compound  space group  case  measured  theory  remark  calculated band-gap energy [eV]
Bi<sub>3</sub>GaAl<sub>2</sub>Cd<sub>3</sub>Te<sub>3</sub>  Cm  -  -  HSE06  -  0.19
Cu2V2O7  Fdd2  -  band gap = 2.13 eV (powder, diffuse reflectance)  r2SCAN+D3(BJ)  not the ground state  0.94
GaCrTaC  P-3m1  (11-20) surface, slab thickness = 6.0 Å  -  r²SCAN  -  0.00
CdCl2-type CdBr<sub>2</sub>  -  nanosheet, layer count 3  bulk CdBr2 (R-3m): band gap = 4.47 eV  LDA  -  2.69
SnSi4C3Ge2  Imm2  -  -  rev-vdW-DF2  -  0.00
CrOCl  Pmmn  sheet, 2 layers  bulk CrOCl (Pmmn): band gap = 2.8 eV  HSE06  -  3.27
Pb<sub>3</sub>Yb  Pm-3m  -  band gap = 0 eV (L1_2, a metal, no gap)  BLYP  4f levels left out  0.00
CsHSe  P21/m  -  -  mBEEF  -  3.51
Al<sub>8</sub>In  I4/mmm  (001) surface, slab thickness = 8.0 Å  -  r²SCAN  -  0.00
BaSrZrS2Te2  Cmcm  -  -  SCAN0  -  1.46
Ba<sub>3</sub>As  R-3m  (11-20) surface, slab thickness = 9.2 Å  -  HSE06  -  0.00
V<sub>2</sub>Hf<sub>2</sub>C<sub>3</sub>  C2/m  (001) surface, slab thickness = 5.0 Å  -  HSE06  -  0.00
GeSeS  Pc  -  -  HSE06+D3(BJ)  -  2.53
CuAuK<sub>4</sub>As<sub>2</sub>  C2/m  -  -  SCAN  -  1.28
Mo<sub>8</sub>V<sub>2</sub>TiHf  Pmm2  -  -  LDA  -  0.00
LiCl  P4<sub>2</sub>/mnm  (110) surface, slab thickness = 11.6 Å  bulk LiCl (Fm-3m): band gap = 9.4 eV  LDA  -  3.84
PdScSi  P-6m2  (11-20) surface, slab thickness = 4.2 Å  bulk PdScSi (Pnma): band gap = 0 eV (a metal, no gap)  HSE06  -  0.00
RhPoBr  C2/m  -  -  rVV10  -  0.25
AlB2-type TaB2  P6/mmm  (10-11) surface, 4.1 Å film  bulk TaB2 (P6/mmm): band gap = 0 eV (metallic, no gap)  HISS  -  0.00
FeSnMgF<sub>6</sub>  C2  -  -  r2SCAN+rVV10  -  1.41
Al2S2Te  C2/m  -  -  TASK  -  1.70
ordered GaP<sub>0.4</sub>Sb<sub>0.6</sub>  Imm2  (100) surface, slab thickness = 4.1 Å  GaP0.4Sb0.6 (alloy, zinc blende, F-43m): band gap = 1.04 eV (film, 300 K, spectroscopic ellipsometry)  HSE06  -  1.97
BiSc<sub>5</sub>  Cmmm  (100) surface, slab thickness = 4.5 Å  -  HSE06  -  0.00
InRh<sub>2</sub>Ba  -  slab cut parallel to the (10-10) plane, roughly 12 angstroms thick, using the ordered phase's crystallographic axes, outermost rhodium atoms replaced by copper  -  HSE12  -  0.00